crystal	symmetry	system	theory	remark	result	expt.
Os2Fe3C	P41212	-	PBE	-	total magnetic moment per atom 0.00 μ_B/atom	-
cubic InAs	F-43m	+2% biaxial strain in (001), no Poisson relaxation	GFN1-xTB (tight binding)	-	ΔE vs. the undeformed cell 7.385 meV per atom; half-trace of the in-plane stress tensor (compression negative) 1.999 GPa	-
SnGe2N4	Imma	-	r2SCAN+rVV10	-	atomic volume 10.9 Å³ per atom	-
HgSnN2	P-6m2	-	LAK	doubtful	total density of states (TDOS) at E_F 0.297 states/eV per atom	-
KFe2BiAs	I4mm	+0.75% (100) biaxial strain	WC	-	total magnetic moment per atom 0.81 μ_B/atom	-
Cs3K3CoO4	P63mc	-	PBE+U	-	lattice parameter along the a axis 9.092 Å; cell parameter along the c axis 7.229 Å	-
Hf5TiN6	P4/mmm	+2% uniaxial strain along [100]	r²SCAN	-	N(E) within ~0.4 eV of E_F 0.328 states/eV per atom	-
Ag6InSn	P4/mmm	-4.5% (001) biaxial strain	WC	-	N(E) within ~0.2 eV of E_F 0.292 states/eV per atom	-
HfZr2TiO8	I-42m	-1.6% [001] uniaxial strain	PBE	-	calculated E_g^dir 3.545 eV	-
HfZrO4	Pmmn	-	PBEsol	doubtful: it includes the strain energy of another functional's geometry	enthalpy of formation -3.60 eV/atom	-
Ti3GeO8	Cm	+1.5% (100) biaxial strain	PET-OMat-S+D3(BJ) (machine-learned potential)	-	atomic volume 11.5 Å³ per atom	-
PdCoSi2	Pmn21	-	PBEsol	-	atomic volume 13.0 Å³ per atom	-
GeBi2Te4	-	sheet	PET-OMAD-S (machine-learned potential)	-	enthalpy of formation -0.17 eV/atom	-
stannite-type Cu2ZnGeSe4	-	-1.5% (001) biaxial strain	PBEsol	-	lattice parameter along the a axis 5.479 Å; cell parameter along the c axis 11.30 Å; mass density 5.686 g/cc; average nearest-neighbour interatomic distance 2.381 Å; minimum first-shell coordination distance d_min of Ge 2.414 Å; longest Ge bond length in the first coordination shell 2.414 Å	unstrained Cu2ZnGeSe4 (stannite, I-42m): a = 5.61, c = 11.047 Å (300 K); unstrained Cu2ZnGeSe4 (tetragonal stannite, I-42m): density 5.54 g/cm³ (calculated from X-ray cell)
In2GeSiO7	Cm	-	WC	-	m_h* (harmonic average over directions) 2.056 m₀	-
W2SSe2Te	P3m1	P3m1-ordered, unlike-pair fraction 10%	r2SCAN+D3(BJ)	-	energy measured from that of the P3m1 ordering with an unlike-pair fraction of 0% 4.973 meV per atom	-
KBaCrO3	Cmce	-	r²SCAN	-	largest local magnetic moment (spin contribution) 2.820 μ_B	-
Ag3AsO4	P-43n	-	PBEsol	-	N(E) within ~0.4 eV of E_F 0.318 states/eV per atom	-
β1-NiZn	-	-	PBEsol	-	calculated band gap 0.00 eV	-
Li2PbHfSe4	Pmm2	under 2 GPa	HSE06@PBE	-	calculated E_g^dir 1.162 eV	-
Fe3Co2Ni3	P-4m2	-	PBEsol	-	calculated band gap 0.00 eV	-
Sc4GaN5	I4/mmm	-	SevenNet-l3i5 (machine-learned potential)	without LO-TO splitting	highest optical phonon frequency at Γ 643 cm-1	-
Hf4FeP	P4/mcc	-	PBE	-	lattice parameter along the a axis 6.304 Å; cell parameter along the c axis 5.484 Å	-
ZrPtNi2Si4	Pm	under 8 GPa	PBEsol	-	calculated band gap 0.00 eV	-
InLi3O2	R-3m	-	SevenNet-0 (machine-learned potential)	doubtful: it relaxed to a cell whose proportions differ from the given one's by over 8%	lowest optical-branch frequency at the BZ center (negative for an imaginary mode) 29.84 cm-1	-
NbTiCN	Cm	-	PBEsol	-	enthalpy of formation -1.23 eV/atom	-
In3Ga2AlP6	Cm	-1% [100] uniaxial strain	r²SCAN	-	atomic volume 22.8 Å³ per atom	-
FePb2TaO6	Fm-3m	+2% (111) biaxial strain	PBEsol	doubtful	largest local magnetic moment (spin contribution) 4.005 μ_B; ΔE vs. the undeformed cell -43.91 meV per atom	unstrained FePb2TaO6 (alloy, R3m): ordered moment 3.08 μB (for Fe, 10 K, neutron powder diffraction)
Pb2NI	R-3m	-	PBE	-	atomic volume 26.3 Å³ per atom	-
MnFeNi6	Fm-3m	-2.25% biaxial strain in the (001) plane	MACE-MPA-0 (machine-learned potential)	-	atomic volume 11.0 Å³ per atom	-
Mg2Zn3O5	Cm	+1.5% shear strain between [010] and [001]	PBEsol	-	effective mass of electrons 0.24 m₀	-
Hf2WMo3N6	P3m1	under 6 GPa	r²SCAN	-	atomic volume 10.4 Å³ per atom	-